Computed values

La₃Ni₂ (R-3, #148); SCAN; density of states within about 0.4 eV of the Fermi energy 0.983 states/eV per atom
D022 titanium trialuminide, -1.6% [110] uniaxial strain; r2SCAN; V/N 15 Å³/atom
wurtzite boron nitride, biaxial ε_∥ = -0.8%, (11-20) plane; GLLB-SC; average electron effective mass 0.42 mₑ
germanium (Ia-3, #206), 4 GPa; LDA (remark: without LO-TO splitting); highest-frequency Γ mode without LO–TO splitting 282 cm⁻¹; vs measured: Ge (diamond type, Fd-3m) at ambient pressure: highest zone-centre phonon 301 cm⁻¹ (Raman scattering)
rubidium aluminate (Fd-3m, #227), biaxial ε_∥ = +0.8%, (111) plane; PBEsol; cell parameter a 8.108 Å; D_calc 3.600 g cm⁻³; average nearest-neighbor distance ⟨d_NN⟩ 2.149 Å; shortest Al–neighbor distance in the first coordination shell 1.748 Å; maximum distance from Al to its first-shell neighbors 1.758 Å; strain perpendicular to the (111) plane -0.380 %; vs measured: unstrained RbAlO2 (Fd-3m): a = 7.91 Å (diffraction)
manganese(II) sulfide (P6₃/mmc, #194); PBE (remark: not the ground state); net spin moment 2.1 μB per atom
anatase-type tin dioxide (I4₁/amd, #141); SevenNet-0 (machine-learned potential); G_H 39.79 GPa; VRH Young's modulus 108.7 GPa; elastic stiffness coefficient c11 247.5 GPa; elastic stiffness coefficient c12 71.65 GPa; elastic stiffness coefficient c13 105.8 GPa; elastic stiffness coefficient c33 165.8 GPa; vs measured: SnO2 (P42/mnm): shear modulus 101.7 GPa, Young's modulus 230 GPa (typical, dense ceramic)
LuNbC₂ (R-3m, #166); r2SCAN (remark: doubtful: it includes the strain energy of another functional's geometry); E_f -0.7 eV atom⁻¹
LuPt₄P₂ (P4₂/mnm, #136); PBEsol (remark: without LO-TO splitting); highest-frequency Γ mode without LO–TO splitting 397 cm⁻¹
L12 AuCu₃; PBEsol; V/N 13 Å³/atom; vs measured: volume 13.08 Å³/atom (diffraction)
CuGa₂Al₃O₈ (P1, #1); PBE; reciprocal of the direction-averaged inverse hole effective mass 5.686 mₑ
Cs₂CuAlCl₆ (P-3m1, #164); PBEsol; average electron effective mass 0.46 mₑ